B2 NiMn [Pm-3m, cubic], under 16 GPa by r²SCAN => volume 11.4 Å³/atom; vs measured: NiMn (Pm-3m) at ambient pressure: volume = 13.23 Å³/atom (diffraction)